{"compound": "Ge7Si", "space_group": "Amm2", "system": "B on the Si site (BSi), 1 in 4", "method": "GFN1-xTB (tight binding)", "calculated energy of the lowest unoccupied state relative to the highest occupied state [eV]": 0.000}
{"compound": "SiO2", "space_group": "Cc", "system": "(010) surface, 13.1 Å film", "method": "HSE06@PBE", "calculated E_g^dir [eV]": 3.690, "experiment": "bulk SiO2 (P42/mnm): optical gap 8.75 eV (single crystal, 290 K, optical absorption threshold)"}